First-principles data

With EAM (force field), we obtain for Fe2Co3PdNi2 (space group Pmm2, no. 25) an isotropic shear modulus μ (Hill approximation) of 51.30 GPa, a Hill Young's modulus EH of 138.8 GPa, a Poisson's ratio (Voigt–Reuss–Hill average) of 0.352, a longitudinal sound velocity vl (polycrystalline) of 4.989 km s⁻¹, an aggregate shear-wave velocity VS of 2.381 km s⁻¹ and an elastic-constant Debye temperature TD of 350.7 K.

Calculations on Ag2ZnPbS4 (space group I-42m) with PBE yield a cell volume per atom of 24.4 Å3/atom.

Calculations on GaAlPAs (space group Pmm2, no. 25) (-1.6% uniaxial strain along [010]) with WC yield a calculated minimum vertical band gap of 1.181 eV.

Calculations on K2MgHfO4 (space group C2/m, no. 12) with WC yield a harmonic average of the effective mass of holes over crystal directions of 2.022 m_e.

Calculations on InI (space group Cmcm, no. 63) (-0.8% uniaxial strain along [010]) with r2SCAN+D3(BJ) yield an electron effective mass of 0.25 m_e.

Calculations on ordered Cd0.8Hg0.2Te (space group R3m, no. 160) (-1.6% biaxial strain in the (0001) plane) with Stillinger-Weber (force field) yield a cell volume per atom of 33.3 Å3/atom.

Calculations on GeSi6 (space group R3m, no. 160) (-1% biaxial strain in the (0001) plane) with TPSS yield a calculated VBM–CBM gap of 0.47 eV.

With PET-OMat-S (machine-learned potential), we obtain for Hg2Zn2S3Se (space group P3m1, no. 156) an isotropic shear modulus μ (Hill approximation) of 21.63 GPa, a Hill Young's modulus EH of 57.25 GPa, an elastic constant C11 of 78.86 GPa, an elastic constant C12 of 39.89 GPa, an elastic constant C13 of 36.58 GPa and an elastic constant C33 of 105.8 GPa.

With PET-OMAD-S (machine-learned potential), we obtain for In2Ga2P3Sb (space group Amm2, no. 38) an E_form of -0.18 eV/atom.

Calculations on La3TiSc2O9 (space group Cmmm) with MACE-MPA-0 (machine-learned potential) yield an E_form of -3.48 eV/atom.

With GFN1-xTB (tight binding), we obtain for NbW3S5Se3 (space group Pm, no. 6) (+2.25% biaxial strain in the (001) plane) a near-Fermi-level density of states (DOS, window half-width ≈ 0.4 eV) of 0.364 states/eV per atom.

With PBE, we obtain for Ag a near-Fermi-level density of states (DOS, window half-width ≈ 0.2 eV) of 0.275 states/eV per atom, a Fermi velocity averaged over the Fermi surface of 13.92 10⁵ m/s, a ħω_p (directional average) of 8.991 eV and a product of resistivity and electron mean free path, averaged over directions of 8.670 10⁻¹⁶ Ω m². When Ag (Fm-3m) is measured, the plasma energy is 9.01 eV (Drude fit by eye to infrared optical constants).

Calculations on Mg4ZrSiO8 (space group C2/m, no. 12) with HSE06@PBE yield a calculated VBM–CBM gap of 4.93 eV.

With LDA, we obtain for ZnTe (space group P6_422, no. 181) a cell volume per atom of 24.7 Å3/atom. Experimentally, ZnTe (F-43m) has a volume of 28.22 Å³/atom (diffraction).

Calculations on rhombohedral CsGeI3 with MACE-MPA-0 (machine-learned potential) yield an elastic constant C44 of 6.42 GPa, a Poisson's ratio (Voigt–Reuss–Hill average) of 0.279, a longitudinal sound velocity vl (polycrystalline) of 2.134 km s⁻¹, an aggregate shear-wave velocity VS of 1.180 km s⁻¹ and an elastic-constant Debye temperature TD of 109.2 K.

Calculations on ordered Sn0.5Ge0.25Si0.25 (space group P3m1, no. 156) with PBE yield a frequency of the lowest Γ-point optical mode (negative values denote imaginary frequencies) of 36.89 cm⁻¹.

Calculations on GaBP2 (space group P-4m2) with PBEsol yield a cell volume per atom of 15.5 Å3/atom.

Calculations on CsTlCl3 (space group Fm-3m, no. 225) (-2% uniaxial strain along [111]) with r²SCAN yield an electron effective mass of 0.31 m_e.

With PBE, we obtain for cubic SrVO3 (space group Pm-3m, no. 221) (no spin) a cell volume per atom of 11.5 Å3/atom. In the lab, SrVO3 (Pm-3m) shows a volume of 11.32 Å³/atom (diffraction).

Calculations on glaserite-type K3NaCr2O8 with PBE0 yield a calculated minimum vertical band gap of 5.037 eV.

With PBEsol, we obtain for In4P2AsSb (space group R3m, no. 160) a frequency of the lowest Γ-point optical mode (negative values denote imaginary frequencies) of 28.44 cm⁻¹.

With PBE, we obtain for ordered ZnSe0.5Te0.5 (space group R3m, no. 160) (-2% biaxial strain in the (0001) plane) a unit-cell edge length a of 4.136 Å, a cell parameter along the c axis of 20.90 Å, a volumetric mass density of 5.429 g/cm3, an average nearest-neighbor distance ⟨dNN⟩ of 2.516 Å, a shortest Te nearest-neighbour distance of 2.601 Å and a maximum first-shell bond length around tellurium of 2.668 Å.

Calculations on Al2AsSb (space group P-4m2) (+2% biaxial strain in the (001) plane) with HSE06 yield a calculated minimum vertical band gap of 1.282 eV.

Calculations on PbP (space group P4/mmm, no. 123) with r2SCAN+D3(BJ) yield a cell volume per atom of 24.5 Å3/atom.